Computed values

compound	space group	system	theory	remark	top zone-centre optical mode [cm^-1]	lab value
orthorhombic MgGa2SnN4	Pmm2, #25	-	PBEsol	without LO-TO splitting	679	-
tetragonal AuH4WNS4	I-4, #82	using the AgH4WNS4 cell parameters	HSE06+D3(BJ)	without LO-TO splitting	3412	-
tetragonal cobalt disilicide	I4/mcm, #140	P = 6 GPa	LDA	without LO-TO splitting	465	-
zinc-blende CdSe	F-43m	-3% biaxial strain in the (110) plane, other dimensions held	bond-order (force field)	without LO-TO splitting	249	unstrained CdSe (zincblende, F-43m): zone-centre TO phonon 169 cm⁻¹ (300 K)
orthorhombic CoTeI	Pmmn, #59	+0.8% [100] uniaxial strain	LDA	without LO-TO splitting	254	-
hexagonal SrIr3B2	P6/mmm, #191	-	HSE06	without LO-TO splitting	660	-
antiperovskite Sr3SnO	Pm-3m, #221	-1.2% biaxial strain parallel to (001)	r2SCAN	without LO-TO splitting	270	-
tetragonal MgNi2Al	P4/mmm, #123	-	HSE06	without LO-TO splitting	321	-
cubic Sr6SnPbNF	F-43m, #216	using the Ca6SnPbNF cell parameters	r2SCAN	without LO-TO splitting	468	-
orthorhombic BaAu2SiTe4	I222, #23	-	MACE-MPA-0 (machine-learned potential)	without LO-TO splitting	300	-
cubic Fe5Al3	Im-3m, #229	-	MACE-MPA-0 (machine-learned potential)	without LO-TO splitting	366	-
PdSn2	Fm-3m	-1.5% uniaxial strain along [001]	r2SCAN	without LO-TO splitting	140	-
cubic caesium sulfide	Fm-3m, #225	-	PBEsol	without LO-TO splitting	135	-
rhombohedral Hg3Pb2Se5	R3m, #160	-	PBEsol	without LO-TO splitting	171	-
rutile TiO2	P42/mnm	at 2.5 GPa	r2SCAN	without LO-TO splitting	825	TiO2 (rutile, P42/mnm) at ambient pressure: highest zone-centre phonon 826 cm⁻¹ (Raman)
tetragonal RbNaCaH4	I4mm, #107	-	BLYP	without LO-TO splitting	1164	-